Calculated properties

Calculations on rhombohedral cobalt tin sulfide (Co3Sn2S2) (space group R-3m) (-2% isotropic strain within the (11-20) plane) with PET-OMat-S (machine-learned potential) yield an elastic strain energy of 8.032 meV atom⁻¹ and a mean in-plane stress σ_∥ (positive = tensile) of -4.201 GPa.
With PBEsol, we obtain for MoWO6 (space group Amm2) (-1.6% biaxial strain in the (001) plane) a longest Mo–X distance (X = first-shell neighbor) of 1.865 Å and a (001) out-of-plane strain of 1.689 %.
Calculations on MgGe2TiTe5 (space group P3m1) with LDA yield a volume of 26.3 Å3/atom.
With PBE, we obtain for PtIrAgCu (space group P3m1) a volume of 15.0 Å3/atom.
In the lab, PtTe (R-3m) shows a volume of 22.65 Å³/atom (diffraction). With rev-vdW-DF2, we obtain for rhombohedral platinum telluride (PtTe) (space group R-3m) a volume of 23.2 Å3/atom.
With GFN1-xTB (tight binding), we obtain for trigonal GeSi5 (space group P3m1) (+2% isotropic strain within the (0001) plane) a volume of 23.1 Å3/atom.
With PET-OMat-S (machine-learned potential), we obtain for tetragonal Ti2VGeSi5 (space group I4mm) an elastic constant C11 of 142.2 GPa, an elastic constant C12 of 165.8 GPa, an elastic constant C13 of 87.68 GPa, an elastic constant C33 of 234.9 GPa and an elastic constant C44 of 143.4 GPa.
Calculations on MnP-type NiSi (space group Pnma) (at 5 GPa) with PBE+rVV10L yield an average DOS within approximately ±0.2 eV of the Fermi level of 0.244 states/eV per atom.
Calculations on monoclinic magnesium vanadium oxide (MgV2O6) (space group C2/m) (at 4 GPa) with mBJ (remark: doubtful) yield an effective mass of electrons of 1.68 mₑ.
With PBE, we obtain for cubic hafnium nitride (HfN) (space group F-43m) an average DOS within approximately ±0.2 eV of the Fermi level of 0.327 states/eV per atom, a mean magnitude of the group velocity on the Fermi surface of 7.348 10⁵ m/s and an energy relative to the P63/mmc phase of 234.0 meV atom⁻¹.
With r2SCAN, we obtain for Ga4AlP5 (space group R3m) (+6.75% shear strain between [11-20] and [1-100]) a m_h* (harmonic average over directions) of 0.260 mₑ, an elastic strain energy of 17.77 meV atom⁻¹ and a shear stress τ of 4.138 GPa.
Calculations on trigonal platinum nickel silicide (PtNi7Si4) (space group P-3m1) (at 5 GPa) with BLYP yield an average DOS within approximately ±0.4 eV of the Fermi level of 0.477 states/eV per atom.